## Zr-Nb-W compound Zr10NbW [P-1]
PET-OMat-S (machine-learned potential) results
cell volume per atom: 22.1 Å^3/atom

## Ti4HfSiN2 [P-6m2]
r2SCAN results
cell volume per atom: 13.5 Å^3/atom

## zinc indium selenide [R3m], +2% (0001) biaxial strain
SevenNet-0+D3(BJ) (machine-learned potential) results
cell volume per atom: 27.0 Å^3/atom
measured: unstrained ZnIn2Se4 (I-4): volume 26.60 Å³/atom (diffraction)

## CdHg3Se4 (cadmium mercury selenide) [R3m]
PET-MAD-S 1.6+D3(BJ) (machine-learned potential) results
cell volume per atom: 29.0 Å^3/atom

## HfBi2Sb (hafnium bismuth antimonide) [Cmc21]
AM05 results
cell volume per atom: 26.3 Å^3/atom

## PdNiIn4 [P4/mmm]
r2SCAN results
cell volume per atom: 20.7 Å^3/atom

## Mg2Zn6S5Se3 [P3m1]
PBEsol results
cell volume per atom: 21.2 Å^3/atom

## beta1-Cu3Al, +1.5% (110) biaxial strain
SevenNet-0 (machine-learned potential) results
cell volume per atom: 12.6 Å^3/atom

## Lu2TeS [P63/mmc]
PBEsol results
cell volume per atom: 22.0 Å^3/atom

## Y-Mo-Co compound Y2MoCo2 [Immm]
BEEF-vdW results
cell volume per atom: 18.9 Å^3/atom

## Au5NiP (gold nickel phosphide) [P4/mmm]
r2SCAN results
cell volume per atom: 17.0 Å^3/atom

## hexagonal uranium(V,VI) oxide, P-62m before relaxation
r2SCAN results
cell volume per atom: 15.1 Å^3/atom
measured: U3O8 (C222): volume 15.08 Å³/atom (diffraction)